Computed values

According to GLLB-SC, ZrSn2S6 [C2/m] (-0.75% biaxial strain in the (001) plane) has an electron effective mass of 0.80 electron masses.
According to LDA (VWN), HfSSe [P2/m] (+0.75% biaxial strain in the (100) plane) has a computed band gap of 0.27 eV.
Experimentally, unstrained As4 Ga1 In3 (alloy, F-43m) has a band gap of 0.57 eV (13 K, photoluminescence). At the HSE06+D3(BJ)-ATM level, As4 Ga1 In3 [R3m, No. 160] (fixed In3GaP4 cell) shows a computed band gap of 0.89 eV.
According to PBEsol, S3 Te2 Zn5 [C2, No. 5] (ε_[010] = +1%, uniaxial) has a hole mass (harmonic mean over directions) of 0.299 m_e, an energy relative to the unstrained cell of 0.360 meV/atom and a uniaxial stress, positive in tension of 0.522 GPa.
According to PBEsol, Mo1 N2 Ti1 [Cc, No. 9] ((100) plane strained biaxially by -0.75%) has a volume of 9.6 Å³ per atom.
At the PET-OMAD-S (machine-learned potential) level, As3 Ga4 Sb1 [P-43m, No. 215] (ε_[110] = -1.5%, uniaxial) shows an energy relative to the unstrained cell of 1.637 meV/atom and a uniaxial stress, positive in tension of -1.455 GPa.
According to PBEsol, In6 N5 P1 [P3m1, No. 156] has a lattice constant a of 3.612 Å, a lattice constant c of 17.91 Å, a density of 6.484 g/cm³ and a mean distance to the nearest neighbour of 2.189 Å.
At the PBE level, Al4 Ti3 W9 [C2, No. 5] ((001) plane strained biaxially by +1.6%) shows a density of states within about 0.4 eV of the Fermi level of 0.732 states/eV per atom, an energy relative to the unstrained cell of 10.82 meV/atom and a mean in-plane stress, positive in tension of 6.919 GPa.